Simulation summary

vdW-DF2 run on MoWTe4 in P-3m1 finished: volume = 29.8 Å³/atom
DFT (LDA) run on NaCl-type tin selenide, +2.4% biaxial strain parallel to (110), zero out-of-plane strain finished: energy relative to the unstrained cell = 11.10 meV/atom, mean in-plane stress, positive in tension = 3.088 GPa
DFT (r2SCAN) run on IrWO5 in Amm2 finished: calculated band gap = 0.00 eV
PET-OMAD-S (machine-learned potential) run on GaInAg2Te4 in Fmm2, uniaxially strained by +2.4% along [010] finished: volume = 31.8 Å³/atom
PET-OMAD-S (machine-learned potential) run on rhombohedral lanthanum gallate in R-3c, under biaxial strain of -0.75% in the (0001) plane (remark: without LO-TO splitting) finished: highest zone-center phonon = 681 cm-1
DFT (r2SCAN) run on Zn5CdMg2O8 in Cm, under biaxial strain of -1% in the (001) plane finished: calculated smallest direct gap = 1.319 eV
revPBE run on rutile-type silica finished: volume = 8.1 Å³/atom [experiment: volume = 7.75 Å³/atom (diffraction)]
PET-OMAD-S (machine-learned potential) run on NbMoN2 in P-3m1 finished: bulk modulus = 319 GPa
DFT (r2SCAN) run on VO2 in Imma, spins ferromagnetic finished: magnetic moment = 0.33 μB/atom
DFT-PBEsol run on VNb3O8 in Cmmm (remark: not the ground state) finished: magnetic moment = 0.25 μB/atom
DFT (LDA) run on α-germanium selenide in Pnma (remark: doubtful: it includes the strain energy of another functional's geometry) finished: energy relative to the rocksalt structure = 29.97 meV/atom
SevenNet-l3i5+D3(BJ) (machine-learned potential) run on MoW3S3Se5 in P3m1, uniaxially strained by -1% along [11-20] finished: volume = 18.9 Å³/atom
PBE+D3(BJ) run on In2TeSe in R3m finished: shear modulus (Hill average) = 14.28 GPa, Young's modulus (Hill average) = 36.04 GPa, elastic constant C11 = 56.62 GPa, elastic constant C12 = 17.71 GPa, elastic constant C13 = 12.99 GPa, elastic constant C33 = 34.16 GPa
DFT-PBE run on Ge2SSe3, sheet, on the lattice of Sn2SSe3 (remark: doubtful) finished: ionization potential = 6.14 eV
PBE+D3 run on zinc germanium nitride in R3m finished: formation energy = -0.07 eV/atom
DFT-PBE run on Ni3CoB2 in Fmm2, under biaxial strain of +0.75% in the (001) plane finished: longest distance from B to its first shell of neighbours = 2.152 Å, strain normal to the (001) plane = -0.560 %